rhombohedral Ho2SBr2 (space group R-3m) by r2SCAN, from the optical spectrum => Drude plasma frequency 2.66 eV
beta-MnB by r2SCAN, from the optical spectrum => Drude plasma frequency 2.78 eV
cubic ScZr3N (space group Pm-3m), wavelength: 633, thickness: 10 by PBEsol, from the optical spectrum => Drude plasma frequency 3.73 eV
orthorhombic PtGe2 (space group Pnnm) by r2SCAN, from the optical spectrum => Drude plasma frequency 4.33 eV
2H-TaTe2 by r2SCAN, from the optical spectrum => Drude plasma frequency 2.25 eV [experiment: TaTe2 (C2/m): plasma energy = 2.83 eV (in the basal plane, 300 K, ab-plane reflectance)]
La4SnBi2 (space group I-42d) by r2SCAN+rVV10, from the optical spectrum => Drude plasma frequency 1.51 eV
trigonal BaIn2Ge2 (space group P-3m1), wavelength: 555, thickness: 200 by PBEsol, from the optical spectrum => Drude plasma frequency 2.00 eV
NiAs-type ScTe (space group P63/mmc) by r2SCAN, from the optical spectrum => Drude plasma frequency 3.24 eV
hexagonal Zr4AlC3 (space group P63/mmc) by r2SCAN, from the optical spectrum => Drude plasma frequency 3.09 eV
trigonal NbSeS (space group P-3m1) by r2SCAN+rVV10, from the optical spectrum => Drude plasma frequency 1.63 eV
orthorhombic Cu3TeSe4 (space group Cmmm) by r2SCAN+rVV10, from the optical spectrum => Drude plasma frequency 4.92 eV
perovskite Ti3AlC by r2SCAN, from the optical spectrum => Drude plasma frequency 3.13 eV